r2SCAN predicts that LaCe2YO6 (P3m1) (remark: the magnetic order is undecided) has a site magnetic moment (max.) of 0.90 Bohr magnetons and a saturation magnetization of 0.00 T. AFQMC on cohesion (with the RPA's size correction) predicts that As<sub>2</sub>SiSr (I-42d, No. 122) has an atomisation energy per atom calculated with AFQMC of 3.77 eV/atom and a relative correlation contribution to the cohesive energy of 46 %. r2SCAN predicts that K4CdAsP (R3m) has a ρ<sub>calc</sub> of 2.39 g/cm³, an energy above the lowest-energy combination of other phases of 1 meV per atom and a cohesive energy per atom of 2.05 eV/atom. r2SCAN gives Li2Mn2GeO5 (Cm) a rigidity modulus of 31 GPa and a Young's modulus of 83 GPa. r2SCAN+rVV10 predicts that BiCuO<sub>6</sub>V (P2<sub>1</sub>/m, No. 11) has a ρ<sub>calc</sub> of 6.09 g/cm³, an energy above the lowest-energy combination of other phases of 210 meV per atom, a cohesive energy per atom of 4.62 eV/atom and a density of states at the Fermi level of 0.12 per eV per atom. r2SCAN+rVV10 predicts that In2GeS (I-42d) has a ρ<sub>calc</sub> of 5.06 g/cm³, an energy above the lowest-energy combination of other phases of 32 meV per atom and a cohesive energy per atom of 3.42 eV/atom. r2SCAN gives Mn<sub>9</sub>Nb<sub>2</sub>Ti<sub>5</sub>Zn<sub>2</sub> (P1, No. 1) a rigidity modulus of 67 GPa and a Young's modulus of 157 GPa. r2SCAN predicts that FeGaGeZn (P2<sub>1</sub>/c, No. 14) has an average volume per atom of 15 Å^3/atom. r2SCAN+rVV10 predicts that Sr2Sb (I4/mmm) has a ρ<sub>calc</sub> of 4.43 g/cm³, an energy above the lowest-energy combination of other phases of 30 meV per atom, a cohesive energy per atom of 3.29 eV/atom and a density of states at the Fermi level of 0.27 per eV per atom. r2SCAN gives Au<sub>2</sub>Fe (I4/mmm, No. 139) a site magnetic moment (max.) of 3.27 Bohr magnetons, a saturation magnetization of 0.00 T, a modulus of the electron spin polarization P(E<sub>F</sub>) of 0.00 % and an energy of the lowest non-ferromagnetic order relative to the ferromagnetic state of -11 meV per magnetic atom. r2SCAN gives Mg3TiO5 (C2/m) a magnetic moment of 0.0 μB per atom. HSE06 gives Ca<sub>2</sub>GaN<sub>4</sub>Nb (I-4, No. 82) a computed direct gap E<sub>g</sub>^dir of 4.36 eV and a computed E<sub>gap</sub> with SO coupling of 4.05 eV. r2SCAN+rVV10 gives As<sub>3</sub>CoCu<sub>2</sub>Ge (C2/m, No. 12) a ΔH<sub>f</sub> of -0.1 eV/atom. r2SCAN gives CaCo3Cu5 (P3m1) a ΔH<sub>f</sub> of 0.0 eV/atom. r2SCAN gives Na15CaIn4O9F11 (Pm) a computed bandgap energy of 1.7 eV. r2SCAN+DMFT at 600 K with a fixed double counting, paramagnetic gives TiCoRhIn (F-43m) (double counting: fixed, bands: r2scan, kelvin: 600) a computed paramagnetic-phase band gap from dynamical mean-field theory of 0.0 eV, a max. long-lived local moment m<sub>z</sub> (DMFT, PM phase) of 0.66 Bohr magnetons and a maximum root-mean-square z component of the instantaneous local moment in DMFT of 1.53 Bohr magnetons. r2SCAN gives B<sub>6</sub>Co<sub>12</sub>Ni<sub>10</sub>Pt (Fm-3m, No. 225) an average volume per atom of 10 Å^3/atom. r2SCAN+U predicts that NiOs2O6 (P42/mnm) has an average volume per atom of 11 Å^3/atom. r2SCAN predicts that MgNb<sub>2</sub>Si (Fmm2, No. 42) has an average volume per atom of 18 Å^3/atom. an optimally tuned hybrid with spin-orbit coupling predicts that Br<sub>4</sub>I<sub>2</sub>Sr (I4<sub>1</sub>/a, No. 88) has a computed bandgap energy of 2.9 eV. HSE06 predicts that K<sub>2</sub>O<sub>2</sub>STi (Cmcm, No. 63) has a computed direct gap E<sub>g</sub>^dir of 3.74 eV. Experiment gives SiZr (Cmcm) a volume of 17.49 Å³/atom (diffraction). r2SCAN predicts that β-SiZr (Cmcm, No. 63) has an average volume per atom of 18 Å^3/atom. r2SCAN gives O<sub>6</sub>PtTi<sub>2</sub> (P2<sub>1</sub>/c, No. 14) a magnetic moment of 0.0 μB per atom. r2SCAN gives B<sub>3</sub>Nb<sub>2</sub>Rh<sub>2</sub> (P6<sub>3</sub>/mmc, No. 194) an average volume per atom of 12 Å^3/atom. r2SCAN+rVV10 predicts that BiOS (P21/m) has a computed bandgap energy of 0.6 eV. r2SCAN predicts that MoN<sub>4</sub>Y<sub>2</sub> (P2<sub>1</sub>2<sub>1</sub>2<sub>1</sub>, No. 19) has a ΔH<sub>f</sub> of -1.3 eV/atom. r2SCAN gives the (221) surface of MnFe3 (Pm-3m) a WF of 4.4 eV. r2SCAN gives a BOTi<sub>3</sub>(001) slab (Pnma, No. 62) a surface energy per unit area of 2.7 J/m². r2SCAN predicts that Ag2TiWO6 (C2/c) (no spin) has a ρ<sub>calc</sub> of 6.76 g/cm³ and a cohesive energy per atom of 5.52 eV/atom. r2SCAN gives CMnNb<sub>3</sub> (P4/nmm, No. 129) a B<sub>0</sub> of 180 GPa. r2SCAN gives Ge1 Mn2 Nd1 Si1 (I4mm) an average volume per atom of 18 Å^3/atom. r2SCAN+rVV10 gives GaSbSi<sub>2</sub> (Pmn2<sub>1</sub>, No. 31) an average volume per atom of 24 Å^3/atom.